{"formula": "Al₁₆AsP₁₅", "sg": "P2/m, No. 10", "xc": "hybrid DFT (HSE06)", "computed band gap [eV]": 1.84}
{"formula": "t-aluminum fluoride", "xc": "DFT (r2SCAN)", "volume [Å³/atom]": 11.7, "lab value": "volume 11.63 Å³/atom (diffraction)"}
{"formula": "Hg₇Ti₁₀N₆", "sg": "P6₃/mmc, No. 194", "xc": "DFT (r2SCAN)", "shear modulus [GPa]": 72, "Young's modulus [GPa]": 185}
{"formula": "perovskite-type rubidium tantalate", "xc": "DFT (PBEsol)", "formation energy [eV/atom]": -2.66}